Calculated properties

monoclinic Ag2CO3 (#11) | PBEsol | atomic volume 12.3 Å3/atom; vs observed: volume 12.57 Å³/atom (diffraction)
zinc blende BeSe (#216) | AFQMC | atomic volume 16.9 Å3/atom
CuAu-ordered InGaP2 | BEEF-vdW | atomic volume 23.7 Å3/atom
orthorhombic SiO2 (#33) | r²SCAN | atomic volume 14.8 Å3/atom; vs observed: SiO2 (P3221): volume 12.57 Å³/atom (diffraction)
triclinic CuV2O6 (#2) | MACE-MPA-0 (machine-learned potential) | atomic volume 13.5 Å3/atom
trigonal Ba3FeBi2O9 (#164), at 1.5 GPa | PET-OMat-S (machine-learned potential) | atomic volume 15.4 Å3/atom
tetragonal SrCo2CuO4 (#123) | SevenNet-l3i5 (machine-learned potential) | atomic volume 13.9 Å3/atom
Mo2CrS2Se4 (P3m1), -2% biaxial strain in the (0001) plane | r2SCAN+rVV10 (remark: not the ground state; doubtful) | atomic volume 19.1 Å3/atom